{"formula": "GeSnC2", "sg": "#160", "case": "uniaxially strained by +2.4% along [0001]", "xc": "PET-OMat-S (machine-learned potential)", "energy relative to the unstrained structure [meV atom⁻¹]": 7.037, "uniaxial stress (+ tensile, − compressive) [GPa]": 6.216}
{"formula": "CaNi2P2", "sg": "I4/mmm", "case": "+3.6% uniaxial strain along [001]", "xc": "GGA-PBEsol", "volume per atom [Å^3/atom]": 14}
{"formula": "Zr2As3PS12", "sg": "Pm", "xc": "r²SCAN+D3(BJ)", "volume per atom [Å^3/atom]": 26}
{"formula": "WNbGeSi3", "sg": "#38", "case": "(100) in-plane biaxial strain of +3.6%", "xc": "GGA-PBEsol", "volume per atom [Å^3/atom]": 15}
{"formula": "Bi3GaSc2", "sg": "#187", "xc": "PET-OMat-S (machine-learned potential)", "incompressibility [GPa]": 45}
{"formula": "In2Ga2SSe3", "sg": "P3m1", "xc": "GGA-PBEsol", "calculated band gap [eV]": 0.3}
{"formula": "Ta3Te2Se", "sg": "P-6m2", "xc": "GGA-PBE", "remark": "doubtful: it includes the strain energy of another functional's geometry", "heat of formation [eV atom⁻¹]": 0.2}
{"formula": "TaSiCSn", "sg": "Pmm2", "xc": "r²SCAN", "remark": "doubtful", "mean magnitude of the group velocity on the Fermi surface [10⁵ m/s]": 3.335}
{"formula": "ZnCdO2", "sg": "#8", "case": "Cm site ordering, fraction of unlike pairs = 44%", "xc": "GGA-PBEsol", "ΔE relative to the Cm ordered structure (61% unlike pairs) [meV atom⁻¹]": 23.05}
{"formula": "MoSnSi", "sg": "P3212", "case": "-3% biaxial strain in the (0001) plane, other dimensions held", "xc": "MACE-MPA-0 (machine-learned potential)", "remark": "without LO-TO splitting", "maximum zone-center phonon frequency (no LO-TO splitting) [cm-1]": 313}
{"formula": "TiO2-II", "xc": "GFN1-xTB (tight binding)", "volume per atom [Å^3/atom]": 9, "expt.": "TiO2 (P42/mnm): volume = 10.41 Å³/atom (diffraction)"}
{"formula": "YF3", "sg": "#62", "case": "(001) in-plane biaxial strain of +1.5%", "xc": "GGA-PBE", "largest Y–ligand distance in the first coordination shell [Å]": 2.388, "out-of-plane strain normal to (001) [%]": -3.259}
{"formula": "wurtzite InP", "xc": "r²SCAN", "calculated band gap [eV]": 1.1, "expt.": "InP (P63mc): band gap = 1.42 eV (nanostructure, 300 K, photoluminescence)"}
{"formula": "Sr2TeSeO6", "sg": "Pm", "xc": "r²SCAN", "calculated band gap [eV]": 2.9}
{"formula": "PtZr3S8", "sg": "#166", "case": "(11-20) in-plane biaxial strain of -3%", "xc": "GGA-PBE", "remark": "doubtful: the gap is so narrow that the bands may be inverted", "hole effective mass (harmonic mean over directions) [m_0]": 0.532}
{"formula": "MoWTe4", "sg": "#59", "case": "uniaxially strained by -0.75% along [001]", "xc": "HSE06@PBE", "calculated band gap [eV]": 1.2}
{"formula": "Mo5Nb2", "sg": "#69", "case": "uniaxially strained by -1% along [100]", "xc": "GGA-PBEsol", "largest Mo–ligand distance in the first coordination shell [Å]": 3.212, "mean strain normal to the load axis [%]": 0.271}
{"formula": "PbSn3S2Se2", "case": "2D form, +4.5% in-plane biaxial strain", "xc": "PET-OMat-S (machine-learned potential)", "energy relative to the unstrained structure [meV atom⁻¹]": 22.72, "mean in-plane stress (σ_xx + σ_yy)/2 (negative in compression) [N/m]": 1.473}
{"formula": "NbSeS", "case": "2D form, with the lattice vectors of MoSeS", "xc": "GGA-PBEsol", "mean NN distance [Å]": 2.468, "vertical distance between the top and bottom atoms [Å]": 3.338, "average distance from the Nb site to its 6 nearest neighbors [Å]": 2.492}
{"formula": "BAlN2", "sg": "P-4m2", "case": "-0.5% biaxial strain in the (001) plane", "xc": "r²SCAN", "calculated minimum direct band gap [eV]": 3.655}
{"formula": "Sc5AlN6", "sg": "R3", "xc": "GGA-PBEsol", "remark": "doubtful", "m_e* [m_0]": 0.42}
{"formula": "SnMn3", "sg": "#194", "case": "(0001) in-plane biaxial strain of +0.8%", "xc": "GGA-PBEsol", "highest spin magnetic moment among all atomic sites [Bohr magnetons]": 1.619, "energy relative to the unstrained structure [meV atom⁻¹]": 1.852, "mean biaxial stress (tension positive) [GPa]": 2.667, "expt.": "unstrained SnMn3 (P63/mmc): ordered moment = 3 μB (for Mn, by neutron diffraction)"}
{"formula": "TaNbSi4", "sg": "P2", "xc": "GGA-PBEsol", "unit-cell edge length a [Å]": 4.771, "lattice constant b [Å]": 8.260, "length of lattice vector c [Å]": 6.568, "density ρ [g/cm³]": 7.433, "mean NN distance [Å]": 2.569, "lattice parameter β (conventional cell) [degrees]": 90.00}
{"formula": "SnSiO4", "sg": "#109", "case": "(001) in-plane biaxial strain of +1.2%", "xc": "r²SCAN", "hole effective mass (harmonic mean over directions) [m_0]": 1.470, "energy relative to the unstrained structure [meV atom⁻¹]": 2.785, "mean biaxial stress (tension positive) [GPa]": 4.120}
{"formula": "GeSSe", "sg": "Cc", "xc": "SevenNet-0 (machine-learned potential)", "remark": "doubtful: it relaxed to a cell whose proportions differ from the given one's by over 8%", "energy difference ΔE with respect to the I212121 ordered configuration [meV atom⁻¹]": -2.805}
{"formula": "Sn2HfBa3O9", "sg": "#47", "case": "with the lattice vectors of Ba3HfTi2O9", "xc": "PW91", "m_e* [m_0]": 0.27}
{"formula": "AlGa2As3", "sg": "#156", "case": "(0001) in-plane biaxial strain of -1.5%", "xc": "GGA-PBEsol", "remark": "without LO-TO splitting", "maximum zone-center phonon frequency (no LO-TO splitting) [cm-1]": 369}
{"formula": "2H-AlCuO2", "case": "(0001) plane strained biaxially by +2.4%, remaining dimensions unchanged", "xc": "PBEsol+D3(BJ)", "lowest q = 0 optical phonon frequency ν_opt (minus sign if imaginary) [cm-1]": 74.94, "average electronic part of the relative permittivity": 5.636, "expt.": "unstrained AlCuO2 (R-3m): electronic permittivity = 5.1 (single crystal, in the basal plane, fit to refractive-index dispersion from interference fringes)"}
{"formula": "PdAg3", "sg": "P-6m2", "xc": "EAM (force field)", "incompressibility [GPa]": 113}
{"formula": "zinc blende AlP", "sg": "#216", "xc": "HSE06@PBE", "calculated band gap [eV]": 2.3, "expt.": "band gap = 2.52 eV (zincblende, 300 K, indirect)"}
{"formula": "TiPbSr2O6", "sg": "#87", "xc": "GGA-PBEsol", "heat of formation [eV atom⁻¹]": -2.5}
{"formula": "NbBiCa2O6", "sg": "#38", "case": "with the lattice vectors of Sr2BiNbO6", "xc": "AM05", "remark": "doubtful", "hole effective mass (harmonic mean over directions) [m_0]": 2.641}